{"formula": "ScTaN2O", "sg": "P4mm", "case": "at 10 GPa", "xc": "TPSS", "theoretical E_gap [eV]": 1.19}
{"formula": "InGa4P2As3", "sg": "Imm2", "case": "-4.5% biaxial strain in the (001) plane, other dimensions held", "xc": "HSE06", "theoretical E_gap [eV]": 1.66}
{"formula": "C2Si5", "sg": "R3m, no. 160", "xc": "PBEsol", "theoretical E_gap [eV]": 0.00}
{"formula": "C8H7NS2", "sg": "P2_1, no. 4", "xc": "HSE06+D3", "theoretical E_gap [eV]": 2.38}
{"formula": "Ca2LiGa3Al4", "sg": "P-4m2, no. 115", "case": "fixed Ca2CuGa3Al4 cell", "xc": "r²SCAN", "theoretical E_gap [eV]": 0.00}
{"formula": "NiAu3In", "sg": "I4mm", "xc": "LAK", "theoretical E_gap [eV]": 0.00}
{"formula": "vacancy-ordered double perovskite cesium hexachlorotellurate", "xc": "HSE06", "theoretical E_gap [eV]": 3.55, "observed": "optical gap 3.15 eV (powder, 300 K, UV-vis absorption)"}
{"formula": "ZnY2GeN4", "sg": "I-42m, no. 121", "xc": "r²SCANh", "theoretical E_gap [eV]": 1.76}
{"formula": "Co6NiSn2Si2", "sg": "P3m1", "xc": "HSE06", "theoretical E_gap [eV]": 0.00}
{"formula": "Ca2Pt2Pd2P3", "sg": "I-4m2, no. 119", "xc": "HSE06", "theoretical E_gap [eV]": 0.00}
{"formula": "PbGe4O9 (lead tetragermanate)", "sg": "C2, no. 5", "case": "under uniaxial strain of +1.2% in the [100] direction", "xc": "HSEsol", "theoretical E_gap [eV]": 5.21}
{"formula": "ordered HfCuGe0.5Si0.5As", "sg": "P-4m2, no. 115", "xc": "HISS", "theoretical E_gap [eV]": 0.00}